Computed values

Compound; Symmetry; System; expt.; Theory; Remark; Result
GeBi2Sb2Te7; P3m1; -; -; rev-vdW-DF2; doubtful: the gap is so narrow that the bands may be inverted; hole mass (harmonic mean over directions) 0.060 m_e
sodium gold selenide (NaAuSe); P6₃/mmc; -; -; r2SCAN; -; volume 22.9 Å³ per atom
SnGeSi₂O₈; Imm2; -2% biaxial strain in the (010) plane; -; BLYP; -; mean electron effective mass 0.36 electron masses
palladium nickel silicide (PdNi₇Si₈); Cm; -; -; PBEsol; -; "lattice constant a 10.36 Å; lattice constant b 6.706 Å; lattice constant c 7.630 Å; density 6.321 g/cm³; mean distance to the nearest neighbour 2.280 Å; β of the conventional cell 132.7 °"
gamma′-Fe₂Ni₂N; -; -; -; MACE-MPA-0 (machine-learned potential); -; lowest optical phonon at the zone centre (negative if imaginary) 95.93 cm⁻¹
Y-Ni-Bi compound Y₅Ni₂Bi; I4/mcm; -1.2% biaxial strain in the (001) plane; -; PBEsol; -; volume 24.0 Å³ per atom
BiSbNb2Cl16; C2; +3% uniaxial strain along [010]; -; PBE+D3(BJ); -; "lattice constant a 12.32 Å; lattice constant b 15.49 Å; lattice constant c 7.326 Å; density 3.104 g/cm³; mean distance to the nearest neighbour 2.385 Å; shortest distance from Sb to its first shell of neighbours 2.378 Å"
barium neodymium iron sulfide (BaNd₂FeS₅); I4/mcm; -; -; PBE; -; formation energy -1.98 eV per atom
tantalum selenide (Ta₂Se₅); Pmm2; -; -; PBEsol; -; formation energy -0.35 eV per atom
tetragonal tungsten disilicide; -; -; volume = 13.48 Å³/atom (diffraction); PET-MAD-S 1.6 (machine-learned potential); -; volume 13.3 Å³ per atom
AlIn₂P₂As; P3m1; -; -; GFN1-xTB (tight binding); -; "elastic constant C44 18.26 GPa; Poisson's ratio (Hill average) 0.352; Vickers hardness (empirical estimate) 3.189 GPa; longitudinal speed of sound in a polycrystal 4.567 km/s; transverse speed of sound in a polycrystal 2.182 km/s; elastic Debye temperature 251.4 K"
Al₃AsSb₂; Imm2; -; -; PET-MAD-S 1.6+D3(BJ) (machine-learned potential); without LO-TO splitting; highest zone-center phonon frequency 344 cm⁻¹
tungsten molybdenum rhenium sulfide (W₂MoReS₈); Cm; +2% biaxial strain in the (100) plane, other dimensions held; -; PBE+D3(BJ); -; "density of states within about 0.4 eV of the Fermi level 0.246 states/eV per atom; energy relative to the unstrained cell 9.760 meV/atom; mean in-plane stress, positive in tension 4.461 GPa"
YAlInN3; P3m1; -; -; LDA; -; mean electron effective mass 0.42 electron masses
niobium titanium tungsten oxide (Nb₂TiWO₈); Cm; +1.5% uniaxial strain along [001], other dimensions held; -; SevenNet-0 (machine-learned potential); -; "energy relative to the unstrained cell 1.488 meV/atom; uniaxial stress, positive in tension 2.198 GPa"
indium gallium sulfide (InGaS₂); P-3m1; -1.5% biaxial strain in the (0001) plane; -; PBE+D3(BJ); -; "lattice constant a 3.667 Å; lattice constant c 16.01 Å; density 4.429 g/cm³; mean distance to the nearest neighbour 2.427 Å; shortest distance from Ga to its first shell of neighbours 2.367 Å; longest distance from Ga to its first shell of neighbours 2.623 Å"
hafnium gallium aluminum carbide (Hf₄GaAlC₂); P-6m2; -; -; SevenNet-0 (machine-learned potential); -; "shear modulus (Hill average) 53.32 GPa; Young's modulus (Hill average) 140.5 GPa; elastic constant C11 200.1 GPa; elastic constant C12 80.98 GPa; elastic constant C13 100.1 GPa; elastic constant C33 192.4 GPa"
strontium titanium lead oxide (Sr₂TiPbO₆); I4/m; -; -; PBEsol; -; mean electron effective mass 0.38 electron masses
Si5C3Ge2; I-4m2; +3.6% uniaxial strain along [001]; -; PBEsol; doubtful; energy relative to the unstrained cell 9.088 meV/atom
HfZrO4; C2/m; -; -; LAK; doubtful: it includes the strain energy of another functional's geometry; formation energy -3.83 eV per atom
FeSi-type cobalt monosilicide; -; at 4 GPa; -; PBE; -; volume 10.7 Å³ per atom
Sb₂SeTe₂; -; 2D slab; -; HSE06@PBE; doubtful; ionization potential 4.97 eV
2H-aluminum nitride; -; -; shear modulus = 130 GPa, Young's modulus = 345 GPa (hexagonal), C11 = 410.5 GPa (single crystal, ultrasonic pulse-echo), C12 = 148.5 GPa (single crystal, ultrasonic pulse-echo), C13 = 99 GPa; LDA; -; "shear modulus (Hill average) 123.3 GPa; Young's modulus (Hill average) 308.2 GPa; elastic constant C11 386.8 GPa; elastic constant C12 138.7 GPa; elastic constant C13 106.7 GPa"
lithium magnesium manganese oxide (Li₂MgMn₃O₈); R-3m; +1.2% uniaxial strain along [0001]; unstrained Li2MgMn3O8 (cation-ordered cubic spinel, P4332): ordered moment = 3 μB (powder, for Mn, 1.8 K, SQUID magnetisation isotherm up to 7 T); PBEsol; -; "largest spin moment on one atom 2.766 μB; energy relative to the unstrained cell 0.611 meV/atom; uniaxial stress, positive in tension 2.054 GPa"
rocksalt strontium telluride; Fm-3m; -2.4% biaxial strain in the (111) plane; -; PBEsol; -; volume 35.1 Å³ per atom
Pd-Au compound PdAu; R-3m; +1.5% biaxial strain in the (10-10) plane; -; PBEsol; -; "lattice constant a 2.806 Å; lattice constant c 13.98 Å; density 15.62 g/cm³; mean distance to the nearest neighbour 2.806 Å; shortest distance from Au to its first shell of neighbours 2.806 Å; longest distance from Au to its first shell of neighbours 2.872 Å"
W₃CP₂; R32; -; -; PET-OMat-S (machine-learned potential); -; volume 13.3 Å³ per atom
PbZrO₃ (lead zirconate); P4mm; +1.5% biaxial strain in the (001) plane; -; HSE06@PBE; -; computed band gap 3.15 eV
enargite-type copper thiophosphate; -; +2.25% shear strain between [100] and [001]; -; PBE0; -; computed smallest direct gap 3.054 eV
zirconium titanium nickel silicide (ZrTi₂Ni₂Si₃); Pm; -; -; vdW-DF; -; formation energy -0.36 eV per atom
hexagonal VBaSe₃; P6₃/mmc; -; volume = 24.87 Å³/atom (diffraction); MACE-MPA-0 (machine-learned potential); -; volume 24.9 Å³ per atom
Ta-Nb-Co-Cu compound TaNbCo₃Cu₃; P-6m2; +2.4% biaxial strain in the (11-20) plane; -; r2SCAN; -; "lattice constant a 5.276 Å; lattice constant c 4.303 Å; density 10.51 g/cm³; mean distance to the nearest neighbour 2.502 Å; shortest distance from Co to its first shell of neighbours 2.468 Å; longest distance from Co to its first shell of neighbours 2.738 Å"